First-principles data

Compound, Symmetry, Case, measured, Functional, Remark, Result
CsVB₂O₆, "Pmn2₁, no. 31", -, -, r2SCAN meta-GGA, -, net magnetic moment 0.00 μB/atom
europium thorium nitride EuThN₂, "R3̄m, no. 166", -, -, r2SCAN meta-GGA, -, largest atomic moment 6.60 μB; magnetisation 0.00 T; size of the spin polarisation at Fermi level 0.0 %; lead of parallel spins over the best other order -10 meV per magnetic atom
CuBeBr3, Pmna, -, -, r²SCAN+rVV10, -, formation energy -0.80 eV/atom
"Ge: germanium with 1 B, 1 Sn and 2 H added, and 3 Ge removed, in charge state −1, structure 2cacdc", -, -, -, r2SCAN meta-GGA, -, energy from the start -1.89 eV
barium platinum arsenide BaPt₂As₂, "P4/mmm, no. 123", (111) surface, -, r2SCAN meta-GGA, -, work function 3.74 eV
intermetallic AcRh, "Fm3̄m, no. 225", -, -, r²SCAN+rVV10, -, net magnetic moment 0.00 μB/atom
intermetallic LiIrAl₂(110) surface, "Fm3̄m, no. 225", -, -, DFT (PBE), -, surface energy 1.36 J/m2
Ca2BiI, Fd-3m, -, -, r2SCAN meta-GGA, -, net magnetic moment 0.00 μB/atom
Sc2Ti2O7, C2/m, -, -, r2SCAN meta-GGA, -, net magnetic moment 0.00 μB/atom
intermetallic LaNiBi(001) surface, "P4/nmm, no. 129", treated as non-magnetic, -, r²SCAN+rVV10, -, surface energy 0.56 J/m2
thallium lead bismuth telluride Tl₂Pb₅Bi₂Te₁₀, "R3̄m, no. 166", -, -, r2SCAN meta-GGA, -, volume 34.8 Å³/atom
thallium titanium oxide Tl₂TiO₃, "Cmc2₁, no. 36", -, -, r2SCAN meta-GGA, -, net magnetic moment 0.00 μB/atom
calcium antimonide Ca₃Sb₂, "Pnma, no. 62", -, -, r²SCAN+rVV10, -, density 3.80 g/cm³; energy above competing phases 3 meV/atom; cohesive energy 3.66 eV/atom
ordered Na₀.₅Li₀.₅AlO₂, "R3̄m, no. 166", -, -, HSE06 hybrid DFT, -, computed least direct gap 7.44 eV
Sb in Ag at 375 °C, -, -, -, PBEsol barriers and modes in the five-frequency model, -, log10 of the solute's D in cm²/s -14.09
lanthanum rhodium antimonide LaRhSb, "Pnma, no. 62", -, -, r2SCAN meta-GGA, -, volume 23.5 Å³/atom
Pb3Zn3TeO6(PO4)2, P321, -, -, r2SCAN meta-GGA, -, formation energy -1.83 eV/atom
Sn in Si(001) at −2.3% strain under Sb at Δμ = −0.02 eV, -, -, -, LDA, -, clearing potential -0.853 eV; mean surface stress -0.277 N/m; distance to a phase boundary 0.83 eV; segregation energy -0.323 eV
Ca₄SiN₄, "P2₁/c, no. 14", -, "volume = 15.05 Å³/atom (293 K, diffraction)", r2SCAN meta-GGA, -, volume 14.8 Å³/atom
potassium cadmium oxide K₂CdO₂, "Pbcn, no. 60", -, -, r2SCAN meta-GGA, -, formation energy -1.30 eV/atom
tetragonal Ba₂YCu₃O₆, -, -, volume = 14.75 Å³/atom (diffraction), r2SCAN meta-GGA, -, volume 14.7 Å³/atom
intermetallic LiLaSn, "F4̄3m, no. 216", -, -, DFT (PBE), -, formation energy -0.48 eV/atom
InAsO₄, "Cmcm, no. 63", -, InAsO4 (phase not stated): formation enthalpy = -233.8 kcal/mol (298 K), r²SCAN+rVV10, -, formation energy -1.64 eV/atom
"ZnTe with 10% CdTe, doped with 10^16.67 cm⁻³ P, grown at 700 °C with anion share 0.38", -, -, -, r²SCAN, an upper limit, log10 of the compensating charge per cm³ 12